trigonal ZnPbSeTe (P3m1) by SOGGA -> hole effective mass m$_{h}$* harmonically averaged over directions 0.406 m₀
monoclinic ICl (Cm), neutral I-on-Cl antisite (I$_{\mathrm{Cl}}$) (1-fold site), I-rich limit, 32-atom supercell by r2SCAN+D3(BJ) -> E$_{form}$ -0.54 eV
CsCl-type CoSi (Pm-3m), Au substituting for Co, 3.7% Au by r²SCAN -> density of states N(E) averaged over approximately E$_{F}$ ± 0.4 eV 0.510 states/eV per atom, spin polarisation of the electronic states near the Fermi level -60.95 %, net μ$_{spin}$ per cell 22.76 Bohr magnetons, largest local magnetic moment (spin contribution) 0.975 Bohr magnetons
TlI3 (Pnma), (001) surface, 4.8 Å film by HSE12 -> calculated direct band gap 3.125 eV
trigonal Pt$_{3}$VSe$_{5}$Te$_{3}$ (P3m1), S-on-Te substitution (S$_{\mathrm{Te}}$) (site 2 of 3), site fraction 1/9 by HSE06+D3(BJ) -> net μ$_{spin}$ per cell 5.009 Bohr magnetons, largest local magnetic moment (spin contribution) 1.889 Bohr magnetons
orthorhombic TaLiO$_{3}$ (Cmcm), F-on-O substitution (F$_{\mathrm{O}}$) (next to 2 Li and 1 Ta), site fraction 1/18 by PBEsol -> net μ$_{spin}$ per cell 1 Bohr magnetons, largest local magnetic moment (spin contribution) 0.257 Bohr magnetons
trigonal Sc$_{2}$YS$_{3}$ (10-10) surface (P-3m1), d$_{slab}$ = 9.6 Å by SevenNet-0 (machine-learned potential) -> surface formation energy 0.95 J m⁻²
PbMn2Br6 (C2/m), sheet, 1 layer by HISS (remark: doubtful) -> hole effective mass m$_{h}$* harmonically averaged over directions 1.794 m₀
Mg2Pb3S4Se (R-3m), (11-20) surface, 6.0 Å film by r²SCAN -> EA 4.27 eV
CuInTe2 (I-42d), Mn substituting for In, 25% Mn by r²SCAN -> unit cell dimension a 6.192 Å, length of lattice vector c 12.37 Å, average distance from the dopant site to its 4 nearest neighbors 2.714 Å, change in average atomic volume -2.206 %
L12 Rh$_{3}$Sc (311) surface, d$_{slab}$ = 5.8 Å by PET-OMAD-S (machine-learned potential) -> surface formation energy 2.28 J m⁻²
rhombohedral Ga$_{4}$Pd$_{2}$RuCa (R-3m) by r2SCAN+SOC -> density of states N(E) averaged over approximately E$_{F}$ ± 0.4 eV 0.382 states/eV per atom
monoclinic FeSc$_{3}$Si$_{3}$ (C2/m) by r²SCAN -> density of states N(E) averaged over approximately E$_{F}$ ± 0.4 eV 0.590 states/eV per atom
ZrPd5Ag2 (I4/mmm) by HSE12s -> density of states N(E) averaged over approximately E$_{F}$ ± 0.4 eV 0.293 states/eV per atom
trigonal Sn$_{3}$SSe$_{5}$ (P31m) by r2SCAN+rVV10 -> calculated band gap E$_{g}$ 1.03 eV [experiment: Sn3SSe5 (alloy, P-3m1): optical gap 1.41 eV (300 K, piezoreflectance)]
ScGaAl4N6 (P3m1), neutral Al vacancy (site 4 of 4), 36-atom cell by PBEsol -> net μ$_{spin}$ per cell 3 Bohr magnetons, largest local magnetic moment (spin contribution) 0.473 Bohr magnetons
monoclinic RhAsP (001) surface (P2$_{1}$/c), d$_{slab}$ = 11.0 Å by r²SCAN -> surface formation energy 1.26 J m⁻²
triclinic ordered NbAs$_{0.5}$P$_{0.5}$ (P1), neutral Nb vacancy (V$_{\mathrm{Nb}}$) (site 1 of 4), 24 atoms per supercell, pure elements as reference by PET-OMat-S+D3(BJ) (machine-learned potential) -> E$_{form}$ 3.90 eV
tetragonal SnRh$_{8}$ (001) surface (I4/mmm), d$_{slab}$ = 7.7 Å by HSE06 -> calculated band gap E$_{g}$ 0.00 eV
tetragonal Cu$_{2}$CoRu (110) surface (P4/mmm), d$_{slab}$ = 5.3 Å by PBEsol -> surface formation energy 2.36 J m⁻²
orthorhombic Mo$_{2}$BaF$_{8}$ (Immm), neutral F vacancy (V$_{\mathrm{F}}$) (site 1 of 3), 33 atoms per supercell, pure elements as reference by r²SCAN (remark: not the ground state) -> E$_{form}$ 5.62 eV
monoclinic HZn$_{2}$BO$_{4}$ (P2$_{1}$), neutral B vacancy (V$_{\mathrm{B}}$), 32 atoms/cell by LDA -> net μ$_{spin}$ per cell 1 Bohr magnetons, largest local magnetic moment (spin contribution) 0.733 Bohr magnetons
tetragonal Ni$_{2}$MoTi$_{3}$ (P4/mmm), neutral Ti-on-Ni antisite (Ti$_{\mathrm{Ni}}$), 24 atoms per supercell, pure elements as reference by BLYP (remark: doubtful: it includes the strain energy of another functional's geometry) -> E$_{form}$ 1.49 eV
orthorhombic ordered Mg$_{0.5}$Cd$_{0.5}$Te (Pmn2$_{1}$) by HSE06 -> calculated band gap E$_{g}$ 2.29 eV